DFT results

With BEEF-vdW, we obtain for Co5CuTi6 in #71 a mean density of states in a window of roughly ±0.4 eV centred on E_F of 1.072 states/eV per atom, a spin polarization ratio near the Fermi energy of 20.47 % and a maximum local spin moment of 0.866 Bohr magnetons.
Calculations on Cr2O8Sr3 in #166 with r2SCAN meta-GGA (remark: doubtful: the average over energy may be far from the value at the Fermi level itself, and can even change the other way) yield a mean density of states in a window of roughly ±0.4 eV centred on E_F of 0.381 states/eV per atom.
Calculations on Nb15Ti in #221 (+2.4% (110) biaxial strain, out-of-plane dimension fixed) with r2SCAN+D3(BJ)-ATM yield a mean density of states in a window of roughly ±0.4 eV centred on E_F of 1.456 states/eV per atom, an energy relative to the unstrained structure of 23.14 meV per atom and an average in-plane stress (σ_xx + σ_yy)/2 (tensile > 0) of 8.047 GPa.
With HSE06 hybrid DFT, we obtain for CoMgNi3O8 in #166 (+1.5% equibiaxial strain in (11-20)) (remark: doubtful: the cells may differ in a second way, such as a distortion that only some of them made, so their differences needn't come from the stated change) a mean density of states in a window of roughly ±0.4 eV centred on E_F of 0.381 states/eV per atom and an energy relative to the unstrained structure of 2.594 meV per atom.
With r2SCAN+D3(BJ), we obtain for NbSe8Ti3 in #187 a mean density of states in a window of roughly ±0.4 eV centred on E_F of 0.576 states/eV per atom.
With MS0, we obtain for AgCuHgSe4Sn in #40 a mean density of states in a window of roughly ±0.4 eV centred on E_F of 0.251 states/eV per atom.
Calculations on AlAu6Ga2Sr3Zn3 in #22 with DFT (PBEsol) yield a mean density of states in a window of roughly ±0.4 eV centred on E_F of 0.456 states/eV per atom.
Calculations on CuGa2Te4 in #42 with r2SCAN meta-GGA yield a mean density of states in a window of roughly ±0.4 eV centred on E_F of 0.441 states/eV per atom.
With DFT-LDA, we obtain for As2FePdSr in #22 (uniaxial [001] strain of +2.4%) a mean density of states in a window of roughly ±0.4 eV centred on E_F of 0.626 states/eV per atom and a maximum local spin moment of 2.070 Bohr magnetons.
With DFT (PBEsol), we obtain for Co20FeMnNi2 in #38 (remark: doubtful) a mean density of states in a window of roughly ±0.4 eV centred on E_F of 1.065 states/eV per atom, a spin polarization ratio near the Fermi energy of -32.14 % and a maximum local spin moment of 2.277 Bohr magnetons.
With AM05, we obtain for FeSn2 in #70 (ferromagnetic) a mean density of states in a window of roughly ±0.4 eV centred on E_F of 0.768 states/eV per atom, a spin polarization ratio near the Fermi energy of -29.41 % and a maximum local spin moment of 1.684 Bohr magnetons. Experiment gives FeSn2 (tetragonal, I4/mcm) an ordered moment of 1.6 μB (for Fe, neutron diffraction).
Calculations on CoO6PdSr in #149 with r2SCAN meta-GGA yield a mean density of states in a window of roughly ±0.4 eV centred on E_F of 0.462 states/eV per atom, a spin polarization ratio near the Fermi energy of -83.87 % and a maximum local spin moment of 1.202 Bohr magnetons.
With HSE06 hybrid DFT, we obtain for Al2Fe2Y in #139 (non-spin-polarized) a mean density of states in a window of roughly ±0.4 eV centred on E_F of 0.583 states/eV per atom and an energy relative to the ferromagnetically initialized state of 1014 meV per Fe atom.
Calculations on hcp Lu with r2SCAN meta-GGA yield a mean density of states in a window of roughly ±0.4 eV centred on E_F of 1.466 states/eV per atom.
Calculations on CuGa2Rh4Zn in #107 with DFT (PBEsol) yield a mean density of states in a window of roughly ±0.4 eV centred on E_F of 0.623 states/eV per atom and a configurational energy relative to the ordered P4/mmm structure containing 100% unlike pairs of 15.72 meV per atom.
Calculations on S7TeW3Zr in #156 (pressure: 4 GPa) with TM (remark: doubtful: the average over energy may be far from the value at the Fermi level itself, and can even change the other way) yield a mean density of states in a window of roughly ±0.4 eV centred on E_F of 0.156 states/eV per atom.
With DFT (PBEsol), we obtain for Cu2As2O7 in C2/m (+1.6% uniaxial strain along [001]) a mean density of states in a window of roughly ±0.4 eV centred on E_F of 0.233 states/eV per atom, a spin polarization ratio near the Fermi energy of 3.55 %, a maximum local spin moment of 0.556 Bohr magnetons, an energy relative to the unstrained structure of 0.465 meV per atom and a uniaxial stress σ (positive in tension) of 0.967 GPa.
Calculations on Mo2S10Sn2V in #164 with optB86b-vdW yield a mean density of states in a window of roughly ±0.4 eV centred on E_F of 0.444 states/eV per atom, a spin polarization ratio near the Fermi energy of 30.38 % and a maximum local spin moment of 1.162 Bohr magnetons.
Calculations on Ti2NbCo4Ge4 in Immm (+0.75% biaxial strain in the (010) plane) with BEEF-vdW yield a mean density of states in a window of roughly ±0.4 eV centred on E_F of 0.773 states/eV per atom.
Calculations on Al3Cu8 in #12 with TM yield a mean density of states in a window of roughly ±0.4 eV centred on E_F of 0.279 states/eV per atom.
Calculations on Ga7N4P2Sb in #160 with HSE12s yield a mean density of states in a window of roughly ±0.4 eV centred on E_F of 0.097 states/eV per atom.
Calculations on Mg3O4Ta in #65 with revTPSS yield a mean density of states in a window of roughly ±0.4 eV centred on E_F of 0.304 states/eV per atom.
Calculations on 4Hb-Se2Ta in #194 (-1.2% equibiaxial strain in (10-10)) with rev-vdW-DF2 yield a mean density of states in a window of roughly ±0.4 eV centred on E_F of 0.549 states/eV per atom, an energy relative to the unstrained structure of 2.124 meV per atom and an average in-plane stress (σ_xx + σ_yy)/2 (tensile > 0) of -1.313 GPa.
With r2SCAN meta-GGA, we obtain for ferberite (FeO4W) in #13 (+1.5% equibiaxial strain in (001)) a mean density of states in a window of roughly ±0.4 eV centred on E_F of 0.391 states/eV per atom, a spin polarization ratio near the Fermi energy of -99.41 %, a maximum local spin moment of 3.700 Bohr magnetons, an energy relative to the unstrained structure of 3.655 meV per atom and an average in-plane stress (σ_xx + σ_yy)/2 (tensile > 0) of 3.937 GPa. In experiments on FeO4W (P2/c), the ordered moment is 4.75 μB (for Fe, at 30 K, by neutron diffraction, on a powder).